Simulation summary

Formula; Space group; System; measured; Theory; Remark; Result
RbK2MnF7; #127; -; -; r2SCAN; -; largest spin moment on one atom 2.820 μB
DyMn6In6; Immm; -; -; PBE; -; volume 18.7 Å³/atom
Hf; #225; -; Hf (P63/mmc): volume 22.38 Å³/atom (diffraction); PBEsol; doubtful; volume 21.5 Å³/atom
AgInBr2; #164; +3% biaxial strain in the (0001) plane; -; PBE; -; strain normal to the (0001) plane -3.287 %
MgO; -; +2.4% biaxial strain in the (001) plane; "unstrained MgO (Fm-3m): refractive index 1.736 (visible spectrum); unstrained MgO (NaCl type, Fm-3m): electronic permittivity 2.95 (infrared reflectivity oscillator fit)"; PBEsol; -; "lowest optical phonon at the zone centre (negative if imaginary) 318.2 cm⁻¹; mean electronic relative permittivity 3.209; long-wavelength refractive index (mean over directions) 1.791; birefringence (extraordinary less ordinary index) -0.025"
SnSi7; #215; +0.5% biaxial strain in the (001) plane; -; AM05; without LO-TO splitting; highest zone-center phonon 471 cm-1
Ti8Mn2NiCu; #123; -; -; PBE; -; volume 14.8 Å³/atom
PNbS4; #82; +1% biaxial strain in the (001) plane; -; PBEsol; without LO-TO splitting; highest zone-center phonon 436 cm-1
Mg2AgCd; Fm-3m; -; -; PBE; -; "density of states within about 0.2 eV of the Fermi level 0.270 states/eV per atom; mean Fermi velocity 12.90 10⁵ m/s"
SrPbF4; #166; -; -; PBE; -; electron effective mass 0.61 m_e
TiSnSe4; #74; -0.75% biaxial strain in the (001) plane; -; PET-MAD-S 1.6 (machine-learned potential); -; "energy relative to the unstrained cell 0.606 meV/atom; mean in-plane stress, positive in tension -0.516 GPa"
CsKY2Cd2N4; #121; -; -; r2SCAN+rVV10; -; electron effective mass 0.25 m_e
HfWSi4; Amm2; -; -; PET-OMat-S (machine-learned potential); -; lowest optical phonon at the zone centre (negative if imaginary) 47.45 cm⁻¹
MgZnO2; #123; -; -; WC; doubtful: it includes the strain energy of another functional's geometry; energy relative to the C2/m order -1.462 meV/atom
BaSrRu2O6; #123; -; -; SevenNet-0 (machine-learned potential); -; volume 13.0 Å³/atom
ZrNb3Si4; #25; -; -; PBEsol; -; volume 15.9 Å³/atom
ZnFeO2; #123; -; -; PBE; -; magnetic moment 0.80 μB/atom
rock salt BaO; #225; -; shear modulus 36.7 GPa, C11 125.7 GPa (single crystal, 293 K, ultrasonic), C12 48.1 GPa (single crystal, 293 K, ultrasonic); PBE; -; "hole mass (harmonic mean over directions) 1.071 m_e; shear modulus (Hill average) 37.64 GPa; Young's modulus (Hill average) 95.38 GPa; elastic constant C11 121.0 GPa; elastic constant C12 41.91 GPa"
K2ClI; #123; -; -; r2SCAN; -; static dielectric constant 9.7
beta-brass (CuZn); -; -; "shear modulus 36.9 GPa (298 K, Hill average of single-crystal elastic constants, ultrasonic), C11 129.1 GPa (single crystal), Poisson's ratio 0.356 (298 K, adiabatic, Hill average of single-crystal elastic constants, ultrasonic); CuZn (bcc): Young's modulus 98.067 GPa (polycrystal)"; PBEsol; doubtful; "shear modulus (Hill average) 38.23 GPa; Young's modulus (Hill average) 104.9 GPa; elastic constant C11 145.4 GPa; Poisson's ratio (Hill average) 0.372"
As2S3; -; atomically thin sheet, +1% uniaxial strain in its plane, at right angles to a shortest lattice vector; -; PBEsol; -; lowest optical phonon at the zone centre (negative if imaginary) 34.98 cm⁻¹
MgSnS3; #1; -; -; PBEsol; doubtful: it relaxed to a cell whose proportions differ from the given one's by over 8%; electron effective mass 0.17 m_e
Li6PBi; #187; +1.5% biaxial strain in the (0001) plane, other dimensions held; -; PBE; -; "mean distance to the nearest neighbour 2.581 Å; shortest distance from P to its first shell of neighbours 2.567 Å; longest distance from P to its first shell of neighbours 2.937 Å"
HfZrN2; #187; -; -; PBE; doubtful; mean Fermi velocity 4.610 10⁵ m/s